DFT results

DFT-r2SCAN gives Cu2ScInW4O16 in C2 a volume of 11 Å³ per atom.

mBEEF gives Ag2TiCrS4 (silver titanium chromium sulfide) in P2/m (remark: doubtful) a volume of 21 Å³ per atom.

GFN1-xTB (tight binding) gives ordered Ga0.2Al0.8P in I-4 (+0.5% biaxial strain in the (110) plane) a volume of 22 Å³ per atom.

Experiment gives Sr2VO4 (I4/mmm) a volume of 13.22 Å³/atom (diffraction). DFT-PBEsol gives α-Sr2VO4 a volume of 13 Å³ per atom.

DFT-PBEsol predicts that intermetallic TiCoPtAl in F222 has a volume of 13 Å³ per atom.

DFT-PBEsol gives intermetallic TiCuGaAl in Pmmm a volume of 14 Å³ per atom.

DFT-r2SCAN predicts that LiAg2Cu2 in Cmcm has a volume of 14 Å³ per atom.

DFT-r2SCAN predicts that CuHg2AlSe4 in I-42m has a volume of 25 Å³ per atom.

r2SCAN+D3(BJ) predicts that K2AlH5 in P4/mmm has a volume of 15 Å³ per atom.

PET-MAD-S 1.6 (machine-learned potential) predicts that CsLi2SbBr6 in R-3 has a volume of 36 Å³ per atom.

MACE-MPA-0 (machine-learned potential) gives TaAuZn2 in Fm-3m a volume of 16 Å³ per atom.

N12 gives intermetallic AuAg4In in P2/m a volume of 18 Å³ per atom.

PET-OMAD-S (machine-learned potential) gives intermetallic ZrTaNb2 in Fm-3m a volume of 18 Å³ per atom.

Experiment gives AlAs (F-43m) at ambient pressure a volume of 22.67 Å³/atom (diffraction). DFT-HSE06 gives wurtzite AlAs in P63mc (at 2 GPa) a volume of 22 Å³ per atom.

DFT-PBEsol predicts that KNa2ZnH5 (potassium sodium zinc hydride) in Immm (-0.5% biaxial strain in the (001) plane) has a volume of 13 Å³ per atom.

HSE03 predicts that YC (yttrium carbide) in Cmcm has a volume of 16 Å³ per atom.